Computed values

formula; symmetry; system; lab value; theory; remark; result
yttrium nickel silicide (YNi2Si2); I4/mmm, No. 139; -; -; PBEsol; -; "electronic DOS in a window of about ±0.2 eV centered on the Fermi energy 0.606 states/eV per atom; ħω_p (directional average) 5.037 eV; ab-plane unscreened plasma frequency 4.516 eV; intraband plasma frequency ω_p (E ∥ c) 5.943 eV; (ρλ)_avg over directions 9.724 10⁻¹⁶ Ω m²; ρ_0λ within the basal plane 11.36 10⁻¹⁶ Ω m²"
intermetallic SrIr2; Fd-3m, No. 227; -3.6% uniaxial strain parallel to [111]; -; PBE; doubtful: the average over energy may be far from the value at the Fermi level itself, and can even change the other way; electronic DOS in a window of about ±0.2 eV centered on the Fermi energy 1.046 states/eV per atom
alpha-Sn; -; -; Sn (diamond cubic (alpha-Sn), Fd-3m): highest zone-centre phonon = 198 cm⁻¹ (film, 300 K, Raman spectroscopy); PBEsol; without LO-TO splitting; highest optical phonon frequency at Γ 191 1/cm
yttrium indium nitride (Y3InN4); R-3m, No. 166; -; -; PBEsol; -; theoretical minimum direct band gap 1.365 eV
Hf3N4; Fd-3m; -; -; PBEsol; doubtful; "average ε_∞ 9.433; long-wavelength index of refraction (isotropic average) 3.071"
InCrCN; P4/mmm; on the lattice of InTiCN; -; AM05; -; total magnetic moment per atom 0.6 μB per atom
hafnium platinum selenide (HfPt2Se6); P-3m1, No. 164; -; -; rev-vdW-DF2; -; volume per atom 22 Å3/atom
Na2TaNbSe6; Fm-3m; at 4 GPa; -; PBE+rVV10L; -; volume per atom 25 Å3/atom
PbCd5S2Se4; Cm; -0.75% uniaxial strain along [010]; -; PBEsol; -; effective mass of electrons 0.20 m_0
LaTaP2Br2; R-3m, No. 166; -; -; r²SCAN; doubtful: it includes the strain energy of another functional's geometry; formation enthalpy -0.7 eV/atom
iron nickel selenide (Fe3Ni3Se8); C2/m, No. 12; -; -; LDA; -; volume per atom 15 Å3/atom
karrooite (MgTi2O5); -; ε_biax = -1% in the (100) plane; unstrained MgTi2O5 (Cmcm): volume = 11.37 Å³/atom (diffraction); r²SCAN; -; volume per atom 11 Å3/atom
CdGeO2Br2; Pmm2, No. 25; at p = 3 GPa; -; PBE+D3(BJ); -; volume per atom 18 Å3/atom
lithium barium nitride (Li4BaN2); I4_1/amd, No. 141; -; -; PBEsol; -; volume per atom 15 Å3/atom
magnesium zinc oxide (MgZnO2); P3m1, No. 156; -0.8% uniaxial strain parallel to [11-20]; -; PBE; without LO-TO splitting; highest optical phonon frequency at Γ 518 1/cm
palladium silicide (Pd2Si); Fm-3m, No. 225; ε_biax = +1.5% in the (001) plane; -; BLYP; -; lowest ω_opt(Γ) (< 0 if imaginary) 138.5 1/cm